[HSE06] gamma-MoC (P-6m2), Li replacing Mo, 1 in every 18 substituted: density of states within about 0.4 eV of the Fermi level = 0.198 states/eV per atom
[HSE06] clinopyroxene NaFeGe2O6 (remark: not the ground state): shortest distance between two atoms = 1.725 Å
[r2SCAN] TaWN (P3m1), neutral N self-interstitial, calculated in a cell of 27 atoms: largest shift of a host atom = 0.167 Å
[PBEsol] GaAlS3 (R3c): elastic Debye temperature = 454.6 K
[HSE06] LaNiO3 (Imma), neutral Li interstitial defect, calculated in a cell of 40 atoms: density of states within about 0.4 eV of the Fermi level = 0.074 states/eV per atom, spin polarisation near the Fermi level = 100 %, net spin moment of the cell = 9 μB, largest spin moment on one atom = 1.348 μB
[PBEsol] Sc2In2GaN5 (R-3m), neutral antisite In on the Sc sublattice, 30-atom supercell, referenced to the pure elements: formation energy = 4.65 eV
[HSE06] CaBiS2Br (C2/m), (010) surface, 8.0 Å film: mean distance to the nearest neighbour = 2.641 Å, distance between the film's outermost nuclei = 6.791 Å, shortest distance between two atoms = 2.507 Å
[r2SCAN] GaAl2N3 (I-4m2), (100) facet, 6.3 Å thick layer: calculated smallest direct gap = 2.635 eV; vs measured: GaAl2N3 (alloy, P63mc): band gap 4.87 eV (film, optical transmittance and reflectance)
[PBEsol] YScInN3 (Pmmn), (010) facet, 4.7 Å thick layer: electron affinity = 2.43 eV
[HSE06] Sr8BiSb3O2 (Amm2) (remark: doubtful: a reported test of magnetic order or of stability may not show what is said of it): calculated band gap = 1.57 eV
[HISS] Cu2CdGeSe2Te2 (Fmm2): density of states within about 0.4 eV of the Fermi level = 0.002 states/eV per atom
[r²SCAN+rVV10] SnSe (P21/m), 2D slab, 2-layer slab (remark: doubtful: the cells may differ in a second way, such as a distortion that only some of them made, so their differences needn't come from the stated change): cleavage energy = 0.43 J/m2
[WC] NbVMo2 (Fm-3m): calculated band gap = 0.00 eV
[SevenNet-0 (machine-learned potential)] Cd2ZnSe3 (Imm2), As replacing Se (next to 2 Cd and 2 Zn), 1 in every 15 substituted: substitution energy = 1.32 eV
[PET-OMat-S (machine-learned potential)] Zr3TiTa4Ge4 (Amm2): volume = 18.4 Å³/atom
[r2SCAN] HfNb2CN2 (I4mm), P replacing C, 1 in every 5 substituted: density of states within about 0.4 eV of the Fermi level = 0.270 states/eV per atom
[optB88-vdW] Ti2VN3 (P21/m), (010) facet, 5.9 Å thick layer: density of states within about 0.2 eV of the Fermi level = 0.621 states/eV per atom
[SevenNet-0 (machine-learned potential)] NaGaSi (P63/mmc): lowest optical phonon at the zone centre (negative if imaginary) = 37.62 cm⁻¹
[r2SCAN] Sc3Pt7Si4 (P-1): density of states within about 0.4 eV of the Fermi level = 0.412 states/eV per atom
[vdW-DF-cx] Rb2CuF5 (P4/mmm): largest spin moment on one atom = 0.822 μB
[PET-OMAD-S (machine-learned potential)] Pd3Au3In2 (Pmmm): volume = 16.6 Å³/atom
[r2SCAN] Hf2Zn3 (Cmcm), (001) surface, 8.4 Å film: mean distance to the nearest neighbour = 2.637 Å, distance between the film's outermost nuclei = 6.604 Å, shortest distance between two atoms = 2.393 Å
[HSE06] Nb3Ir (Pm-3n), Ga replacing Ir, 6.25% Ga doping: density of states within about 0.4 eV of the Fermi level = 0.464 states/eV per atom
[MACE-MPA-0 (machine-learned potential)] Pt4Pd3Al (C2/m), Zn substituting for Al, 1 in 4: substitution energy = 1.36 eV
[r²SCAN+SOC] TiV2WN2 (Imm2), (100) surface, 5.9 Å film: work function = 3.90 eV
[r²SCAN+rVV10] CaRhNiSi2 (I-4m2), (100) facet, 4.0 Å thick layer: surface energy = 1.75 J/m2
[PET-OMAD-S (machine-learned potential)] Ba3In2Bi4 (C2/m): volume = 37.3 Å³/atom
[HSE06] Sn5Te6 (C2/m), Sb replacing Sn (site 1 of 3), 1 in every 15 substituted: density of states within about 0.4 eV of the Fermi level = 0.424 states/eV per atom
[HSE06] Ca4Sn2N (I41/amd), (001) facet, 7.2 Å thick layer (remark: doubtful: it includes the strain energy of another functional's geometry): surface energy = 0.64 J/m2
[r2SCAN] AgCuAl2Se4 (I-42m), (100) facet, 14.0 Å thick layer: electron affinity = 4.90 eV
[HSE06] Cu3Ge (P63/mmc), (10-11) facet, 12.2 Å thick layer: density of states within about 0.2 eV of the Fermi level = 0.230 states/eV per atom
[HSE12s] ZrNb4Mn5 (P4/mmm), (101) facet, 9.0 Å thick layer (remark: doubtful: the cells may be in different spin or electronic states, so their differences needn't come from the stated change): net magnetic moment = 0.70 μB/atom